First-principles data

| Crystal | Symmetry | Case | Method | Remark | Result | observed |
|---|---|---|---|---|---|---|
| SbBN2 | Amm2 | on the lattice of AlBN2 | r2SCAN | - | DOS within ~0.4 eV of EF 0.282 states/eV per atom | - |
| B2NP | P3m1 | - | PBEsol | - | E_f -0.32 eV atom⁻¹ | - |
| CoNi2Cu | C2/m | -1% biaxial strain parallel to (001) | EAM (force field) | - | mean atomic volume 11.1 Å³/atom | - |
| titanium aluminum carbide 312 MAX phase | - | - | PBEsol | - | density 4.326 g/cm^3; mean nearest-neighbor separation 2.218 angstrom; a 3.053 angstrom; lattice constant c 18.51 angstrom; first-shell ⟨d⟩ at the Ti site 2.121 angstrom | density = 4.2 g/cm³ (312 MAX phase), a = 3.07, c = 18.58 Å (polycrystal) |
| ordered Ge0.25Si0.75C | P3m1 | +1.5% biaxial strain parallel to (0001) | PBEsol | - | strain energy Es 8.197 meV/atom; mean in-plane stress σ∥ (positive = tensile) 8.016 GPa | - |
| WSTe | Pm | -3% [010] uniaxial strain, lateral dimensions fixed | PBE+D3(BJ) | - | DOS within ~0.4 eV of EF 0.326 states/eV per atom; strain energy Es 10.23 meV/atom; uniaxial normal stress (compression negative) -5.013 GPa | - |
| WO3 | P4/nmm | -1% biaxial strain in the (100) plane | PW91 | doubtful: it includes the strain energy of another functional's geometry | strain energy Es 10.80 meV/atom | - |
| Y2F3Cl3 | P-6m2 | - | r2SCAN+rVV10 | - | mean atomic volume 16.9 Å³/atom | - |
| ordered Hf0.25Zr0.25Ti0.5O2 | Pm | - | PBE | - | a 4.747 angstrom; b-axis length 3.130 angstrom; lattice constant c 9.517 angstrom; density 5.795 g/cm^3; mean nearest-neighbor separation 2.001 angstrom; lattice angle β of the conventional cell 90.06 deg | - |
| HfZrSe4 | - | sheet | PBEsol | - | mh* (harmonic average over directions) 0.160 m_e | - |
| Na2MnSnTe4 | Cm | - | PBE | - | E_f -0.44 eV atom⁻¹ | - |
| magnesium oxide | Fm-3m | - | PBEsol+D3(BJ) | - | total (electronic + ionic) dielectric constant 9.6 | static permittivity = 9.8 (periclase) |
| ordered HgS0.5Se0.5 | P-4m2 | - | Stillinger-Weber (force field) | without LO-TO splitting | highest optical phonon frequency at Γ 338 1/cm | - |
| Mg3SiGe2N6 | P31c | - | LDA | doubtful: it includes the strain energy of another functional's geometry | total energy with respect to the P31m configuration with 67% unlike-atom pairs 2.369 meV/atom | - |
| Au2PbP2 | Cmcm | -1.5% biaxial strain parallel to (010) | r2SCAN | - | theoretical energy gap 0.00 eV | - |
| WMoSe4 | P-6m2 | +1.6% biaxial strain in the (0001) plane, other dimensions held | GFN1-xTB (tight binding) | - | average electron effective mass 0.96 m_e | - |
| LuGdIn2 | Fm-3m | - | r2SCAN | doubtful | DOS within ~0.2 eV of EF 0.494 states/eV per atom; spin polarization near EF -2.69 % | - |
| Mg2ZnO3 | P-3m1 | -0.5% strain applied along the [0001] axis | PBEsol | - | mean atomic volume 9.4 Å³/atom | - |
| In2Al | I4/mmm | - | PBE | doubtful | average vF 10.13 10⁵ m/s | - |
| CrNiAs | P-62m | [11-20], [1-100] shear strain component = +6.75% | PBEsol | - | DOS within ~0.2 eV of EF 0.536 states/eV per atom; spin polarization near EF 40.82 %; largest local spin magnetic moment μ_spin 2.797 μB; strain energy Es 10.93 meV/atom; shear stress τ 4.234 GPa | unstrained CrNiAs (P-62m): ordered moment = 1.25 μB (powder, for Cr, neutron diffraction) |
| PdFe2 | P63/mmc | - | SevenNet-l3i5 (machine-learned potential) | - | mean atomic volume 13.6 Å³/atom | - |
| Mg4SiGe | P4/mmm | -1.5% uniaxial strain along [100] | PBE | without LO-TO splitting | highest optical phonon frequency at Γ 316 1/cm | - |
| ZrSnO4 | P-4m2 | - | PBE | - | theoretical energy gap 1.75 eV | - |
| lisitsynite (KBSi2O6) | - | -3% strain applied along the [001] axis | PBEsol | - | mean atomic volume 12.1 Å³/atom | unstrained KBSi2O6 (P212121): volume = 12.23 Å³/atom (diffraction) |
| wurtzite gallium arsenide | - | +1.5% [0001] uniaxial strain, lateral dimensions fixed | GW (G0W0@PBE) | - | theoretical lowest direct band-gap energy E_dir 0.973 eV | unstrained GaAs (F-43m): band gap = 1.4 eV (300 K) |
| ordered Zr0.6Hf0.4Se2 | I4/mmm | under 1.5 GPa pressure | PBE | - | mean atomic volume 23.4 Å³/atom | - |
| Fe2Mn | I4/mmm | - | PBEsol | doubtful | magnetic moment per atom 0.69 μB per atom | - |
| V2Ru3Sb4 | P63/mmc | - | PBE | - | largest local spin magnetic moment μ_spin 1.190 μB | - |
| CaAgCoAs2 | I-4m2 | -0.75% biaxial strain parallel to (110) | PBEsol | not the ground state | lattice strain Δd/d0 of the (110) planes 1.031 % | - |
| baddeleyite titanium dioxide | - | - | PBEsol | - | a 4.784 angstrom; b-axis length 4.867 angstrom; lattice constant c 5.004 angstrom; density 4.624 g/cm^3; mean nearest-neighbor separation 1.914 angstrom; lattice angle β of the conventional cell 100.0 deg | density = 4.72 g/cm³ (akaogiite) |
| La-123 (La-123) | - | - | PBEsol | - | density 6.726 g/cm^3; mean nearest-neighbor separation 2.100 angstrom; a 3.869 angstrom; b-axis length 3.916 angstrom; lattice constant c 11.67 angstrom; La-site bond length averaged over the 8 nearest neighbours 2.493 angstrom | a = 3.897, b = 3.934, c = 11.791 Å (X-ray powder diffraction, on the paper's own axes) |
| Ge2In2STe4 | Cm | - | PBE | - | density 5.841 g/cm^3; mean nearest-neighbor separation 2.752 angstrom; a 12.96 angstrom; b-axis length 6.027 angstrom; lattice constant c 9.265 angstrom; lattice angle β of the conventional cell 133.9 deg | - |